[MACE-MPA-0 (machine-learned potential)] GaCuV2 (space group #11): ΔE_f = -0.09 eV/atom
[PBE0] orthorhombic SnCdO3, selenium-for-oxygen substitution (3-fold site), doped with 8.33% selenium: calculated maximum gap around the Fermi energy = 2.154 eV, calculated energy separation between the highest filled and lowest empty states = 2.154 eV [lab value: undoped SnCdO3 (Pnma): band gap = 3.0 eV (powder)]
[WC] CdHgMg4S4Se2 (space group Pm): harmonic average of the effective mass of holes over crystal directions = 0.360 m_e, energy of mixing ΔE_mix (reference states: HgMg2S2Se and CdMg2S2Se, both in space group R3m) = -0.029 meV per atom
[PET-OMat-S (machine-learned potential)] FePtNi6 (space group P-6m2): modulus of rigidity (Hill average) = 77.61 GPa, Young's modulus (Voigt–Reuss–Hill average) = 204.6 GPa, elastic tensor component C11 = 312.4 GPa, elastic tensor component C12 = 138.8 GPa, elastic tensor component C13 = 113.8 GPa, elastic tensor component C33 = 331.5 GPa
[rVV10] Ge2SbTeSe2 (space group #6): electronic density of states near the Fermi level (within about 0.4 eV) = 0.250 states/eV per atom, energy of mixing ΔE_mix (reference states: Ge2SbSe3 and Ge2SbTe3, both in space group P21/m) = 12.93 meV per atom
[optPBE-vdW] NiBaGe (space group #64), (001) surface, film 3.9 angstroms in thickness: ionization energy = 4.32 eV
[PBEsol+DMFT] NiCa2Te4O10Cl2 (space group #2): largest screened d-shell local moment in the paramagnetic phase = 1.864 μ_B, largest instantaneous d-electron local moment = 1.901 μ_B
[GW (G0W0@r2SCAN)] zircon VScO4, gold-for-scandium substitution, sublattice concentration 1/6: calculated maximum gap around the Fermi energy = 2.697 eV, calculated energy separation between the highest filled and lowest empty states = 2.697 eV [lab value: undoped VScO4 (I41/amd): optical gap = 3.49 eV (77 K, lowest band of the luminescence excitation spectrum)]
[r2SCAN meta-GGA] Al5ZrSc2 (space group #139), (100) surface, film 6.1 angstroms in thickness: electronic density of states near the Fermi level (within about 0.2 eV) = 0.624 states/eV per atom
[AM05] Cu5ZnO8 (space group F-43m): electronic density of states near the Fermi level (within about 0.4 eV) = 1.011 states/eV per atom, highest spin magnetic moment among all atomic sites = 0.002 μ_B
[HSE06 hybrid DFT] TiHf2Te6, neutral titanium on the tellurium site (next to 3 Hf) in a sheet, cell size N_atoms = 27: electronic density of states near the Fermi level (within about 0.4 eV) = 0.404 states/eV per atom
[r2SCAN meta-GGA] NiCaO3 (space group #167), (11-20) surface, film 10.6 angstroms in thickness: CBM depth below vacuum = 6.45 eV
[GGA-PBEsol] AlZn4Pt2Si, slab cut parallel to the (11-20) plane, ≈10-Å-thick layer with the outermost Pt substituted by Ni, indices in the ordered crystal's lattice basis: electronic density of states near the Fermi level (within about 0.2 eV) = 0.314 states/eV per atom
[r2SCAN+rVV10] HfFe4Ge2 (space group P42/mnm), (100) surface, 10.4 Å film: electronic density of states near the Fermi level (within about 0.2 eV) = 0.470 states/eV per atom, spin polarization near the Fermi level = -3.17 %, highest spin magnetic moment among all atomic sites = 3.143 μ_B
[HSE06 hybrid DFT] Ba5Se4Te (space group #71), (100) surface, film 9.4 angstroms in thickness: specific surface energy = 0.59 J m-2
[TASK] HgPo (space group #152): calculated energy gap = 0.45 eV